Y2RhPt5 in #164 by r2SCAN meta-GGA -> mean atomic volume 17.0 Å^3/atom
CsSc3O5 in #62 by a learned potential, on slabs that it relaxed and DFT didn't -> weighted surface energy ⟨γ⟩ from the Wulff construction (slabs optimised with an ML potential, not with DFT) 0.92 J/m2, relative area of the predominant {hkl} family on the equilibrium crystal shape (ECS), from MLIP-optimized slabs without DFT reoptimization 57 %, flatness of the Wulff construction from slabs optimized with a machine-learned interatomic potential and not with DFT 1.28, equilibrium crystal shape (ECS) elongation from MLFF-relaxed slabs without DFT relaxation 1.31, Wulff particle sphericity Ψ (surface slabs relaxed by a machine-learning force field, not DFT) 0.88
Ga8SbBr8Cl7 in #3 by rev-vdW-DF2 -> E_f -0.81 eV per atom
TaPtAl in #194 by r2SCAN meta-GGA -> shear modulus 63 GPa, Young's modulus 172 GPa
RbInHfO4 in #11 by r2SCAN meta-GGA -> E_f -2.62 eV per atom
TiNbWPb in #139 by r2SCAN meta-GGA -> shear modulus 34 GPa, Young's modulus 93 GPa
Sc3TaN4 in #65 by r2SCAN+rVV10 -> net magnetization 0.00 μB/atom
GeTeSe in #81 by HSE06 hybrid DFT -> calculated VBM–CBM gap 1.39 eV
CuMg23Mo7ReN32 in #8 by r2SCANh -> calculated E_g^SOC 2.55 eV
ordered Mg0.75Zn0.25S in #31 by r2SCAN meta-GGA -> mean atomic volume 21.9 Å^3/atom
Mn8Ge(100) slab in #63, slab: large by RPBE (remark: relaxed again to an a axis 10% shorter than its try's) -> ΔE_H (RPBE) -0.48 eV
ordered Ba0.5Ca0.5Te in #166 by the study of doping limits (r2SCAN+rVV10, against HSE06's band edges) -> E_F − E_V at the p-type doping limit -0.51 eV, n-type doping limit below the conduction band minimum -1.27 eV
CeMgV2O8(10-1) slab in #12 by r2SCAN meta-GGA -> valence band maximum below the vacuum level 7.85 eV
Tl2MoO6 in #13 by r2SCAN meta-GGA (remark: no self-trapped carrier was found) -> stabilization energy due to electron self-trapping 0.00 eV
LaCoSn2(131) slab in #63 by r2SCAN meta-GGA -> vacuum work function 3.93 eV
LiSr3AlSb2Se2 in P2/m by r2SCAN meta-GGA -> bulk modulus K 42 GPa
Ba4Cu3ScO9 in #223, ion: O, by: vacancy, directions: 3 by a learned potential (on structures that it relaxed and DFT didn't) -> MLIP migration energy for three-dimensional vacancy-mediated O diffusion 2.40 eV
ZnAl6As4Se4 in P-421m by r2SCAN+rVV10 -> shear modulus 35 GPa, Young's modulus 88 GPa
ordered Ge0.5Si0.5P in #160 by HSE06 with spin-orbit coupling -> calculated VBM–CBM gap 1.12 eV
PbGd8O13 in #166 by HSE06 hybrid DFT -> calculated VBM–CBM gap 3.26 eV
LiCu in #221 by r2SCAN meta-GGA -> E_f 0.09 eV per atom
CsRbCa2HfNb2O10 in P21/c by r2SCAN meta-GGA -> E_f -3.07 eV per atom
ZnBe3Te4 in #115 by HSE06 hybrid DFT -> calculated lowest direct bandgap 2.65 eV, calculated E_g^SOC 2.35 eV
NiTe2 in Pa-3 by r2SCAN meta-GGA -> net magnetization 0.00 μB/atom
La2O2(CO3) in C2/c by r2SCAN+D4 -> shear modulus 50 GPa, Young's modulus 131 GPa
Sc2CO(0001) slab in #166 by r2SCAN meta-GGA -> vacuum work function 4.13 eV
MgAu3 in #139 by r2SCAN meta-GGA -> mean atomic volume 17.3 Å^3/atom [experimental value: MgAu3 (Cmcm): volume = 16.92 Å³/atom (diffraction)]
RhAuZn in #129 by r2SCAN meta-GGA -> calculated VBM–CBM gap 0.00 eV
CuBeGePN4(101) slab in #82 by r2SCAN meta-GGA -> surface energy σ 1.81 J/m2
Cu29Be3Ge4 in #8 by r2SCAN meta-GGA -> shear modulus 48 GPa, Young's modulus 132 GPa
Ni6As7 in #187 by r2SCAN meta-GGA -> shear modulus 48 GPa, Young's modulus 128 GPa
NaW5ReAsTe7 in #1 by r2SCAN meta-GGA -> mean atomic volume 25.0 Å^3/atom